First-principles data

formula, space group, case, functional, remark, result, expt.
TaPbSe₂, "P6₃/mmc, No. 194", -, SevenNet-l3i5 (machine-learned potential), -, V/N 24.8 Å^3/atom, TaPbSe2 (P-6m2): volume = 23.96 Å³/atom (diffraction)
Ni₃C, "Pnma, No. 62", -, GGA-PBEsol, -, DOS near E_F (about ±0.4 eV) 0.672 states/eV per atom; total energy with respect to the R3̄c structure 19.32 meV per atom, -
C6H18Cl4P2Si, P21/c, at 2 GPa, PET-OMAD-S+D3(BJ) (machine-learned potential), -, V/N 9.3 Å^3/atom, "C6H18Cl4P2Si (P21/c) at ambient pressure: volume = 11.17 Å³/atom (120 K, diffraction)"
cubic pyrochlore Ca₂Ta₂O₇, -, +1% uniaxial strain along [110], MVS, -, conduction-band effective mass 0.73 m_e, -
C₂₈H₂₆Sn₂, "P1̄, No. 2", -, PBEsol+D3(BJ), -, conduction-band effective mass 3.03 m_e, -
Tl₂MnSiS₄, "I4̄2m, No. 121", -, HISS, -, conduction-band effective mass 0.29 m_e, -
WMo2Si2C5, R3m, -, PET-OMAD-S (machine-learned potential), -, stiffness matrix element C44 47.23 GPa; VRH Poisson's ratio 0.357; longitudinal wave speed c_L in a polycrystal 6.753 km/s; polycrystalline shear wave velocity 3.182 km/s; Debye temperature from elastic wave velocities 470.2 K, -
Cu2CdGeTe4, I-42m, +1% uniaxial strain along [001], PET-OMat-S (machine-learned potential), -, strain-induced change in total energy 0.298 meV per atom; axial stress under uniaxial loading (tensile positive) 0.319 GPa, -
TiCoCuZn, "F4̄3m, No. 216", -, HSEsol, -, DOS near E_F (about ±0.2 eV) 0.258 states/eV per atom; near-E_F spin polarization 39.87 %; shear modulus (VRH average) 80.63 GPa; E_VRH 204.8 GPa; stiffness matrix element C11 202.0 GPa; stiffness matrix element C12 121.5 GPa, -
ordered Mg₀.₈Zn₀.₂Se₀.₄Te₀.₆, "Cm, No. 8", -, PET-MAD-S 1.6 (machine-learned potential), -, bulk modulus B_0 41 GPa, -
ZrPt6Cu, P4/mmm, at 4 GPa, EAM (force field), -, V/N 15.2 Å^3/atom, -
V₇Mo, "P4/mmm, No. 123", -, PET-OMAD-S (machine-learned potential), -, stiffness matrix element C44 2.22 GPa; VRH Poisson's ratio 0.465, -
Tl₂PdO₂, "Immm, No. 71", -, GGA-PBEsol, -, V/N 16.7 Å^3/atom, -
TiMnCoGa, "F4̄3m, No. 216", -, DFT-LDA, -, stiffness matrix element C12 169.4 GPa; stiffness matrix element C44 124.9 GPa; highest spin moment of any atom 0.795 μB; MAE per atom (> 0 for easy axis) 0.000 meV per atom; K_u 0.000 MJ/m³; orbital magnetic moment μ_L of the most magnetic species 0.047 μB, -
YZn₂O₆, "P3̄1m, No. 162", -, r²SCAN, -, optical constant k at λ = 589 nm 2.778; optical constant k at λ = 193 nm 0.134, -
K₃OsS₄, "I4/mmm, No. 139", on the lattice of Rb3OsS4, r²SCAN, -, net magnetization 0.17 μ_B/atom, -
Ba₄Zr₃S₁₀, "I4/mmm, No. 139", -, r²SCAN, -, E_f -2.19 eV atom⁻¹, -
C₁₀H₄Br₂N₄S₄, "P2₁/c, No. 14", -, PET-OMat-S+D3(BJ) (machine-learned potential), doubtful: it relaxed to a cell whose proportions differ from the given one's by over 8%; without LO-TO splitting, highest phonon wavenumber at q = 0 (without LO–TO splitting) 3164 cm-1, -
Co2NiAl, P4/mmm, -, HSE, -, E_f -0.37 eV atom⁻¹, -
ZrRuCoAl, "F4̄3m, No. 216", -, r2SCAN+SOC, -, DOS near E_F (about ±0.2 eV) 0.086 states/eV per atom, -
Co₃Pd₂Ge₃, "P3m1, No. 156", -, AM05, -, DOS near E_F (about ±0.2 eV) 0.807 states/eV per atom; near-E_F spin polarization -12.68 %; highest spin moment of any atom 1.165 μB, -
hexagonal Ta₂N, "P3̄1m, No. 162", -1.2% uniaxial strain along [1-100], PET-MAD-S 1.6 (machine-learned potential), -, V/N 13.3 Å^3/atom, -
NbRu₅RhAl₅, "I4̄m2, No. 119", -, SevenNet-l3i5 (machine-learned potential), -, stiffness matrix element C44 71.99 GPa; VRH Poisson's ratio 0.347; longitudinal wave speed c_L in a polycrystal 6.061 km/s; polycrystalline shear wave velocity 2.935 km/s; Debye temperature from elastic wave velocities 406.6 K, -
KLaO2, P63/mmc, -, GGA-PBEsol, -, E_f -2.69 eV atom⁻¹, -